Task: estimate the DFT (r2SCAN) result for Cu<sub>2</sub>Sn [P4/nmm].
Answer: phonon-limited basal-plane resistivity at 300 K 5.963 uOhm cm, c-axis electron-phonon resistivity at 300 K 7.298 uOhm cm, λ 0.362 and electron MFP at 300 K 13.75 nm

Q: What does DFT (PBEsol) give for BaPt<sub>2</sub>Al<sub>2</sub> [I4/mmm] (on the lattice of BaPt2Zn2)?
A: The phonon-limited basal-plane resistivity at 300 K is 15.51 uOhm cm, the c-axis electron-phonon resistivity at 300 K is 29.38 uOhm cm, the λ is 0.456 and the electron MFP at 300 K is 6.823 nm.

Task: estimate the DFT (PBEsol) result for LaCu [R-3m] (on the lattice of SrCu).
Answer: phonon-limited basal-plane resistivity at 300 K 62.75 uOhm cm, c-axis electron-phonon resistivity at 300 K 122.8 uOhm cm, λ 0.426 and electron MFP at 300 K 3.212 nm

Task: estimate the DFT (PBEsol) result for PdAg<sub>3</sub> [P6<sub>3</sub>/mmc].
Answer: phonon-limited basal-plane resistivity at 300 K 2.131 uOhm cm, c-axis electron-phonon resistivity at 300 K 1.974 uOhm cm, λ 0.094 and electron MFP at 300 K 50.61 nm

Q: What does DFT (r2SCAN) give for YRh2Zn3 [P6/mmm]?
A: The phonon-limited basal-plane resistivity at 300 K is 22.10 uOhm cm, the c-axis electron-phonon resistivity at 300 K is 10.48 uOhm cm, the λ is 0.329 and the electron MFP at 300 K is 8.533 nm.

Q: What does DFT (r2SCAN) give for TaRu [P4/nmm]?
A: The phonon-limited basal-plane resistivity at 300 K is 25.00 uOhm cm, the c-axis electron-phonon resistivity at 300 K is 57.25 uOhm cm, the λ is 0.710 and the electron MFP at 300 K is 4.429 nm.

Task: estimate the DFT (r2SCAN) result for LiCu<sub>6</sub>Ge [P-6m2].
Answer: phonon-limited basal-plane resistivity at 300 K 11.25 uOhm cm, c-axis electron-phonon resistivity at 300 K 6.710 uOhm cm, λ 0.316 and electron MFP at 300 K 13.85 nm

Q: What does DFT (PBEsol) give for ordered Ba<sub>0.75</sub>Ca<sub>0.25</sub> [I4/mmm] (on the lattice of Ba3Sr) (remark: doubtful)?
A: The phonon-limited basal-plane resistivity at 300 K is 113.7 uOhm cm, the c-axis electron-phonon resistivity at 300 K is 107.3 uOhm cm, the λ is 0.389 and the electron MFP at 300 K is 3.836 nm.

Q: What does DFT (r2SCAN) give for PtPdNi<sub>2</sub>Si<sub>2</sub> [P4mm] (+0.8% uniaxial strain along [001])?
A: The phonon-limited basal-plane resistivity at 300 K is 10.66 uOhm cm, the c-axis electron-phonon resistivity at 300 K is 13.72 uOhm cm, the λ is 0.126 and the electron MFP at 300 K is 25.13 nm.

Q: What does DFT (r2SCAN) give for TiNb3C2P2 [P3m1]?
A: The phonon-limited basal-plane resistivity at 300 K is 18.28 uOhm cm, the c-axis electron-phonon resistivity at 300 K is 16.13 uOhm cm, the λ is 0.296 and the electron MFP at 300 K is 9.938 nm.

Q: What does DFT (r2SCAN) give for TaTi<sub>2</sub>N<sub>3</sub> [R32]?
A: The phonon-limited basal-plane resistivity at 300 K is 40.11 uOhm cm, the c-axis electron-phonon resistivity at 300 K is 66.04 uOhm cm, the λ is 0.809 and the electron MFP at 300 K is 2.122 nm.

Task: estimate the DFT (r2SCAN) result for V2CAl [R-3m].
Answer: phonon-limited basal-plane resistivity at 300 K 43.20 uOhm cm, c-axis electron-phonon resistivity at 300 K 51.01 uOhm cm, λ 0.690 and electron MFP at 300 K 2.618 nm
In the lab, V2CAl (211 MAX phase, P63/mmc) shows a resistivity of 25 μΩ cm (300 K). In the lab, V2CAl (P63/mmc) shows a resistivity of 26 μΩ cm (295 K).

Task: estimate the DFT (PBEsol) result for Ni<sub>2</sub>PdSn [P4/mmm] (remark: doubtful).
Answer: phonon-limited basal-plane resistivity at 300 K 39.91 uOhm cm, c-axis electron-phonon resistivity at 300 K 34.68 uOhm cm, λ 0.094 and electron MFP at 300 K 12.95 nm

Q: What does DFT (r2SCAN) give for BaCaPt<sub>2</sub>N<sub>2</sub> [P-4m2] (remark: doubtful)?
A: The phonon-limited basal-plane resistivity at 300 K is 3.906 uOhm cm, the c-axis electron-phonon resistivity at 300 K is 130.8 uOhm cm, the λ is 0.110 and the electron MFP at 300 K is 29.68 nm.

Q: What does DFT (PBEsol) give for HfPt<sub>2</sub>Ni [I4/mmm]?
A: The phonon-limited basal-plane resistivity at 300 K is 14.48 uOhm cm, the c-axis electron-phonon resistivity at 300 K is 11.97 uOhm cm, the λ is 0.178 and the electron MFP at 300 K is 12.15 nm.

Q: What does DFT (r2SCAN) give for Hf<sub>6</sub>N<sub>2</sub>O [P-31m] (on the lattice of Ti6N2O)?
A: The phonon-limited basal-plane resistivity at 300 K is 45.70 uOhm cm, the c-axis electron-phonon resistivity at 300 K is 31.00 uOhm cm, the λ is 0.658 and the electron MFP at 300 K is 3.720 nm.

Task: estimate the DFT (PBEsol) result for W<sub>2</sub>TaMo<sub>3</sub> [P4mm] (on the lattice of Ti2TaMo3).
Answer: phonon-limited basal-plane resistivity at 300 K 4.808 uOhm cm, c-axis electron-phonon resistivity at 300 K 5.426 uOhm cm, λ 0.259 and electron MFP at 300 K 18.19 nm

Task: estimate the DFT (PBEsol) result for Ta2Ti3Ge [R-3m] (on the lattice of Ta2V3Ge) (remark: doubtful).
Answer: phonon-limited basal-plane resistivity at 300 K 169.6 uOhm cm, c-axis electron-phonon resistivity at 300 K 157.2 uOhm cm, λ 1.639 and electron MFP at 300 K 0.756 nm

Q: What does DFT (r2SCAN) give for HfScCu [I4mm] (remark: doubtful)?
A: The phonon-limited basal-plane resistivity at 300 K is 118.1 uOhm cm, the c-axis electron-phonon resistivity at 300 K is 289.7 uOhm cm, the λ is 1.613 and the electron MFP at 300 K is 0.822 nm.

Q: What does DFT (r2SCAN) give for SrTiPd<sub>2</sub>Al [I-4m2]?
A: The phonon-limited basal-plane resistivity at 300 K is 91.40 uOhm cm, the c-axis electron-phonon resistivity at 300 K is 219.3 uOhm cm, the λ is 0.827 and the electron MFP at 300 K is 1.530 nm.

Q: What does DFT (r2SCAN) give for CaY2Al9 [R-3m]?
A: The phonon-limited basal-plane resistivity at 300 K is 32.17 uOhm cm, the c-axis electron-phonon resistivity at 300 K is 36.73 uOhm cm, the λ is 0.357 and the electron MFP at 300 K is 6.957 nm.

Q: What does DFT (r2SCAN) give for ZnZr [P4/nmm]?
A: The phonon-limited basal-plane resistivity at 300 K is 25.53 uOhm cm, the c-axis electron-phonon resistivity at 300 K is 57.36 uOhm cm, the λ is 0.600 and the electron MFP at 300 K is 5.006 nm.

Task: estimate the DFT (r2SCAN) result for TaMo2Ga [P4/mmm].
Answer: phonon-limited basal-plane resistivity at 300 K 38.50 uOhm cm, c-axis electron-phonon resistivity at 300 K 15.22 uOhm cm, λ 0.420 and electron MFP at 300 K 5.274 nm

Q: What does DFT (PBEsol) give for VWCN [P3m1] (remark: doubtful)?
A: The phonon-limited basal-plane resistivity at 300 K is 22.41 uOhm cm, the c-axis electron-phonon resistivity at 300 K is 22.12 uOhm cm, the λ is 0.120 and the electron MFP at 300 K is 15.66 nm.